{"compound": "FeMnO₃", "space_group": "R3, no. 146", "method": "DFT-r2SCAN", "K0 [GPa]": 196}
{"compound": "magnesium orthovanadate", "space_group": "Cmce, no. 64", "system": "(001) in-plane biaxial strain of +1%", "method": "DFT-r2SCAN", "cell volume per atom [A^3/atom]": 11.1}
{"compound": "body-centered cubic lithium", "system": "-2.4% [001] uniaxial strain", "method": "PET-OMAD-S (machine-learned potential)", "cell volume per atom [A^3/atom]": 20.2, "observed": "unstrained Li (Im-3m): volume 21.61 Å³/atom (293 K, diffraction)"}
{"compound": "NbPt₂", "space_group": "Immm, no. 71", "system": "+1.6% equibiaxial strain in (001), other strain components zero", "method": "DFT-PBEsol", "DOS near EF (about ±0.2 eV) [states/eV per atom]": 0.576, "⟨vF⟩ [10⁵ m/s]": 5.930, "strain energy [meV/atom]": 15.41, "avg. in-plane stress (+ = tension) [GPa]": 9.425}
{"compound": "IKO₆Pt", "space_group": "P312, no. 149", "system": "(11-20) in-plane biaxial strain of -0.75%", "method": "DFT-r2SCAN", "lowest ω_opt(Γ) (< 0 if imaginary) [cm-1]": 110.6, "mean high-frequency relative permittivity": 3.804, "n∞ (orientational average)": 1.950}
{"compound": "Al₂LaLuO₆", "space_group": "P3m1, no. 156", "method": "r2SCAN+D3(BJ)", "lowest ω_opt(Γ) (< 0 if imaginary) [cm-1]": 50.36, "mean high-frequency relative permittivity": 3.919, "n∞ (orientational average)": 1.980, "ne − no": -0.108}
{"compound": "AsSc₂", "space_group": "P4/nmm, no. 129", "method": "DFT (LDA)", "DOS near EF (about ±0.2 eV) [states/eV per atom]": 0.742, "Voigt–Reuss–Hill shear modulus [GPa]": 65.55, "VRH Young's modulus [GPa]": 161.2, "stiffness matrix element C11 [GPa]": 167.8, "stiffness matrix element C12 [GPa]": 60.41, "stiffness matrix element C13 [GPa]": 52.74}
{"compound": "TaNb3BC3", "space_group": "Cm", "method": "N12", "E_form [eV/atom]": -0.27}